DFT results

compound; space group; case; theory; remark; formation energy per atom [eV atom⁻¹]; experimental value
Al3 S1 Se2; C2/m; C2/m ordering; PET-MAD-S 1.6 (machine-learned potential); -; -0.6; -
TiRhCu; Cmcm; -; RPA@r2SCAN; doubtful: it includes the strain energy of another functional's geometry; -0.5; -
InAlSb2; P63mc; -; r2SCAN+D3(BJ); -; 0.0; -
Ag1 Au1 Ga4 La4; Cm; -; PET-OMAD-S (machine-learned potential); -; -0.7; -
Al1 Pd1 Ti1; P6₃/mmc; -; PBEsol; -; -0.7; -
Pt2 Se4 Ta1 Te2; Cm; -; r2SCAN+rVV10; doubtful: it includes the strain energy of another functional's geometry; -0.5; -
UAu2Si2; I4/mmm; -; r2SCAN; doubtful: it includes the strain energy of another functional's geometry; -0.4; -
TaWS4; P-6m2; -; rev-vdW-DF2; -; -1.1; -
CoNi5S8; F-43m; -; HSE06; doubtful: it includes the strain energy of another functional's geometry; -0.3; -
Mg1 N2 Ti1; P3m1; -; HSE06; doubtful: it includes the strain energy of another functional's geometry; -1.3; -
PbV2O6; P-31m; -; LDA; doubtful: it includes the strain energy of another functional's geometry; -2.4; PbV2O6 (Pnma): formation enthalpy -1842 kJ/mol, or -2.121 eV/atom (room-temperature solution calorimetry)
Sc4AsTeSeS; Imma; Imma order with 100% unlike pairs; PBEsol; -; -1.6; -